Zn2SSe (P3m1), +1% (0001) biaxial strain, out-of-plane dimension fixed by DD-RSH-CAM => calculated minimum vertical band gap 3.079 eV
Y2AlGaO6 (P2_1/c) by DFT-PBEsol => directionally averaged hole effective mass (harmonic mean) 1.155 mₑ, G_VRH 101.1 GPa, Young's modulus (Voigt–Reuss–Hill average) 259.5 GPa, Γ-point frequency of the computational cell's topmost phonon branch 683.6 cm⁻¹, mixing enthalpy with respect to Pnma YGaO3 and Pnma YAlO3 3.731 meV per atom, Poisson's ratio νH in the Hill approximation 0.283
RbCa2Cl5 (Immm), at 1.5 GPa by r2SCAN+D3(BJ) => lowest zone-centre optic mode frequency (negative when imaginary) 62.27 cm⁻¹, average ε∞ 2.855, n_avg (long-wavelength limit, mean over directions) 1.690
MoVS4 (P-6m2) by HISS => magnetic moment 0.17 Bohr magnetons per atom
CsYCdCl6 (P312) by PET-OMAD-S+D3(BJ) (machine-learned potential) => G_VRH 6.06 GPa, Young's modulus (Voigt–Reuss–Hill average) 16.09 GPa, elastic stiffness coefficient c11 34.92 GPa, elastic stiffness coefficient c12 19.55 GPa, elastic stiffness coefficient c13 12.57 GPa, elastic stiffness coefficient c33 11.99 GPa
Sc6WO12 (R-3) by HISS => calculated minimum vertical band gap 5.748 eV
monoclinic AgCNS, at 12 GPa by DFT-PBEsol (remark: without LO-TO splitting) => highest phonon wavenumber at q = 0 (without LO–TO splitting) 2172 cm⁻¹ [measured: AgCNS (C2/c) at ambient pressure: highest zone-centre phonon = 2150 cm⁻¹ (powder, Raman)]
AgPt (P4/nmm) by DFT-r2SCAN => intrinsic resistivity at 300 K 9.7 uOhm cm